First-principles data

compound  space group  measured  theory  remark  volume per atom [Å3/atom]
monoclinic Cd3Al2GaBi3Te3  #8  -  TM  -  32.9
tetragonal KGaPo2  #140  -  r²SCAN+D3(BJ)-ATM  -  34.0
LaRu2SiAs  I4mm  -  PET-OMAD-S (machine-learned potential)  -  17.8
monoclinic Sr2PbSn3Se9  #5  -  MACE-MPA-0 (machine-learned potential)  -  32.4
tetragonal NiIn3  #136  -  r2SCAN  -  21.1
orthorhombic Fe5Pt2PdNi2  #47  -  EAM (force field)  -  12.2
tetragonal Sr2AgAuBi2  #115  -  SevenNet-l3i5 (machine-learned potential)  -  31.0
orthorhombic Fe2CoPtB2  #42  -  PBEsol  -  9.6
monoclinic In2AlGaS4  #5  -  PBEsol  -  23.1
TeSe2  C2  -  rVV10  doubtful: it relaxed to a cell whose proportions differ from the given one's by over 8%  29.2
tetragonal Ti2Ir5Rh  #139  -  optPBE-vdW  -  14.7
tetragonal perovskite CsSrCl3  -  -  PBEsol+D4+SOC  -  33.6
HfGeO4  P-421m  HfGeO4 (I41/a): volume = 10.34 Å³/atom (diffraction)  r2SCAN  -  10.9
tetragonal Ti3FeCoIr  #139  -  PET-OMat-S (machine-learned potential)  -  13.9
tetragonal Pd8Al  #139  -  PBEsol  -  14.4
monoclinic Sr2CaIn2As4  #12  -  r2SCAN  -  29.3
rhombohedral Zr2Ni3Sn2  #160  -  PET-OMat-S (machine-learned potential)  -  17.3
monoclinic Ti4Ga2Sn3Ge3  #8  -  PBEsol  -  17.5
orthorhombic Nb2MoAl  #40  -  BEEF-vdW  -  16.8
monoclinic NbV5  #10  -  PBEsol  -  13.7
tetragonal La2Y2Al3Ga  #115  -  PET-OMAD-S (machine-learned potential)  -  24.2
9R Cu  -  Cu (Fm-3m): volume = 11.60 Å³/atom (diffraction)  r2SCAN  -  11.4
Pd4Au5  I4/mmm  -  PBEsol  -  15.9
monoclinic Ag4CuNi4  #12  -  EAM (force field)  -  14.3